The (100) surface of Rh8Sn (space group I4/mmm) (8.1 Å film) was studied in HSE, where its workfunction equals 4.1 eV.
Within MACE-MPA-0 (machine-learned potential), K4Au2PBi (space group Amm2, no. 38) (remark: doubtful: it relaxed to a cell whose proportions differ from the given one's by over 8%) is found to have a cell volume per atom of 33 Å³ per atom.
Within vdW-DF2, a substitutional cadmium impurity at the tellurium site (site 3 of 3) in α-As2Te3 (1 out of 18) (remark: doubtful: it includes the strain energy of another functional's geometry) is found to have an energy of substitution of 0.4 eV.
Within HSE, YScAsTe (space group R3m, no. 160) (remark: doubtful: it includes the strain energy of another functional's geometry) is found to have an E_form of -1.6 eV per atom.
Within HSE, CdZn4Se2Te3 (space group Cm, no. 8) is found to have an E_form of -0.7 eV per atom.
Within SevenNet-0+D3(BJ) (machine-learned potential), KTbS2 (space group R-3m, no. 166) is found to have a cell volume per atom of 25 Å³ per atom. Measurements on it find a volume of 25.94 Å³/atom (295 K, diffraction).
The (110) surface of Rh2ZnB (space group Cmcm) (13.9 Å film) was studied in r²SCAN, where its electronic density of states near the Fermi level (within about 0.2 eV) equals 0.362 states/eV per atom.
A neutral Pd-on-Nb antisite in Nb2Pd9Zn (space group P4/mmm) (24-atom cell, from the pure elements) was studied in MACE-MPA-0 (machine-learned potential), where its E_form equals 1.1 eV.
Within GGA-PBEsol, a (11-20)-oriented surface of TaWMo2C4 (space group P3m1, no. 156) (t_film = 5.8 Å) is found to have a surface formation energy of 3.6 J/m2.
Within HSE03, the (0001) surface of C40 TiSi2 (space group P6222) (8.7 Å film) is found to have a workfunction of 3.8 eV. Experimentally, TiSi2 (Fddd) has a work function of 4 eV.
A (001)-oriented surface of WTiO4 (space group P21, no. 4) (t_film = 5.1 Å) was studied in GGA-PBEsol, where its electronic density of states near the Fermi level (within about 0.2 eV) equals 0.232 states/eV per atom.
Pd3Cu2 (space group I4/mmm) was studied in GGA-PBEsol, where its Debye temperature derived from elastic moduli equals 320.5 K.
A substitutional aluminum impurity at the magnesium site in SrMg2Rh2 (space group I4/mmm, no. 139) (1 out of 10) was studied in LDA (remark: doubtful: it includes the strain energy of another functional's geometry), where its energy of substitution equals -1.3 eV.
Within r²SCAN, the (010) surface of Ga2AlPAs2 (space group Imm2) (11.9 Å film) is found to have an IP of 5.4 eV.
Within HSE, a (001) film of HfIn2 (about 13 Å thick, with Zn for the outermost In) is found to have an electronic density of states near the Fermi level (within about 0.2 eV) of 0.401 states/eV per atom.
A neutral palladium vacancy in CoPd2Ni9 (space group P4/mmm, no. 123) (48-site supercell, all Δμ = 0 relative to the elemental phases) was studied in BEEF-vdW (remark: doubtful: it includes the strain energy of another functional's geometry), where its E_form equals 1.1 eV.
Within BLYP, Sn substituting for P in MgGeP2 (space group I-42d) (1 in 16) is found to have a calculated E_LUMO − E_HOMO of 0.135 eV.
Within HSE03, the (100) surface of Ca3Mg2Al7 (space group C2/m) (13.8 Å film) is found to have a workfunction of 3.4 eV.
Neutral antisite sulfur on the phosphorus sublattice in RbPS3 (space group Immm, no. 71) (40-site supercell) was studied in GGA-PBEsol, where its total magnetization of the cell equals 1 Bohr magnetons and its maximum site-projected spin moment equals 0.182 Bohr magnetons.
A (001)-oriented surface of cubic PdSe2 (t_film = 6.2 Å) was studied in r²SCAN, where its IP equals 5.3 eV.
Within PET-OMat-S (machine-learned potential), Ba3Ga2 (space group C2/c) is found to have a cell volume per atom of 38 Å³ per atom.
Sr2Ca2MgIn3 (space group R3m, no. 160) was studied in PBEsol+D3(BJ), where its electronic density of states near the Fermi level (within about 0.4 eV) equals 0.576 states/eV per atom.
Hf3ZrSeTe7 (space group Cm, no. 8) was studied in r2SCAN+D3(BJ), where its a-axis lattice constant equals 15.07 Å, its b equals 3.956 Å, its lattice constant c equals 13.67 Å, its crystal density equals 7.308 g/cc, its mean nearest-neighbor separation equals 2.824 Å and its interaxial angle β in the conventional cell equals 117.0 deg.
Within HSE, a (001)-oriented surface of Na4UO5 (space group I4/m, no. 87) (t_film = 9.2 Å) is found to have a CBM depth below vacuum of 1.1 eV.
Within HSE, a neutral aluminum vacancy in Sr5Ga2Al3Sn (space group P-6m2, no. 187) (33-site supercell) is found to have an electronic density of states near the Fermi level (within about 0.4 eV) of 0.255 states/eV per atom.
Neutral antisite zinc on the germanium sublattice in Ca3ZnAl3Ge2 (space group P-62m, no. 189) (27-site supercell, all Δμ = 0 relative to the elemental phases) was studied in HSE (remark: doubtful: it includes the strain energy of another functional's geometry), where its E_form equals 1.0 eV.
Within HLE17, a (110)-oriented surface of NaCuC2 (space group P4/mmm, no. 123) (t_film = 7.9 Å) is found to have an IP of 6.3 eV.
Fe5Pt2Pd2Ni (space group P4mm, no. 99) was studied in GGA-PBEsol, where its total magnetic moment per atom equals 1.6 μB per atom.
A (10-10)-oriented surface of Y3MnAl3Ge2 (space group P-62m, no. 189) (t_film = 6.0 Å) was studied in MS0 (remark: not the ground state), where its workfunction equals 3.1 eV.
A neutral Se vacancy (site 1 of 3) in Hf2Se3Te (space group C2/m) (24-atom cell, from the pure elements) was studied in rVV10, where its E_form equals 3.7 eV.
Within GGA-PBEsol, a substitutional nitrogen impurity at the oxygen site in ScGeO (space group P4/nmm, no. 129) (1 out of 8) (remark: doubtful) is found to have an energy of substitution of 3.6 eV.
Within HSE, the (010) surface of Ba2SeTe (space group Pmmn) (6.8 Å film) is found to have a calculated direct band gap of 2.622 eV.